Task: estimate the r²SCAN result for Tm3Ni2In4 (P-62m) (remark: 4f moments left out).
Answer: net magnetization 0.00 μB/atom

Q: What does r²SCAN give for L12 Pt3Sn (Pm-3m)?
A: The mass density is 17.92 g/cm3, the energy above the lowest-energy combination of other phases is -48 meV atom⁻¹, the E_coh is 5.47 eV atom⁻¹ and the electronic DOS g(EF) is 0.30 per eV per atom.

Task: estimate the r2SCAN+rVV10 result for the (100) PbP2O7 surface (P2_1).
Answer: IE (semilocal DFT) 9.00 eV and electron affinity at the semilocal level 6.33 eV

Task: estimate the r2SCAN+rVV10 result for Li2Nb8Rh7Pt2 (R-3m) (remark: the magnetic order is undecided).
Answer: net magnetization 0.02 μB/atom

Q: What does r²SCAN give for ZnRh2Se4 (Fd-3m)?
A: The net magnetization is 0.00 μB/atom.

Q: What does B3LYP-D3(BJ) give for Me2BCl at 150 °C?
A: The reaction energy on oxide is -0.49 eV.

Task: estimate the HSE result for K2ZnTe2 (Ibam).
Answer: calculated Eg^dir 3.09 eV
Measurements on K2ZnTe2 (Ibam) find a band gap of 3.0 eV (powder, optical).

Q: What does r²SCAN give for YNi (Pm-3m)?
A: The calculated energy band gap is 0.00 eV.

Task: estimate the GGA-PBEsol result for AlIn3As2Sb2 on In2AsSb at +0% strain, anion first.
Answer: abs(ε_barrier) 1.56 %

Task: estimate the r²SCAN result for YNi4Cu (P-6m2).
Answer: mass density 7.97 g/cm3, energy above the lowest-energy combination of other phases 2 meV atom⁻¹, E_coh 4.71 eV atom⁻¹ and electronic DOS g(EF) 0.80 per eV per atom

Task: estimate the r²SCAN result for rock-salt ScP (Fm-3m).
Answer: mass density 3.35 g/cm3, energy above the lowest-energy combination of other phases -267 meV atom⁻¹, E_coh 5.40 eV atom⁻¹ and electronic DOS g(EF) 0.10 per eV per atom
Experiment gives ScP (Fm-3m) a density of 3.365 g/cm³ (NaCl type, powder, x-ray density) and a cohesive energy of 5.503 eV per atom (heats of formation).

Task: estimate the r2SCAN+U result for Sr2CeNiO6 (P2_1/c).
Answer: volume 13.1 Å³/atom

Q: What does GGA-PBE give for Lu2C (R-3m)?
A: The formation enthalpy is -0.34 eV atom⁻¹.

Task: estimate the r²SCAN result for ThNiSbN (P4/nmm).
Answer: volume 19.1 Å³/atom

Q: What does PBEsol give for Si: silicon with 1 C, 1 P and 1 H added, and 1 Si removed, in charge state +2, structure d30de3?
A: The energy difference ΔE with respect to the starting configuration is 0.08 eV.

Task: estimate the PBE bands corrected to HSE06 with PBE electron-phonon scattering, in energy-diffusion and device equations result for a 10-micron film of diamond-structure carbon containing 7 × 10¹⁵ dopants per cm³.
Answer: breakdown voltage VB 1710 V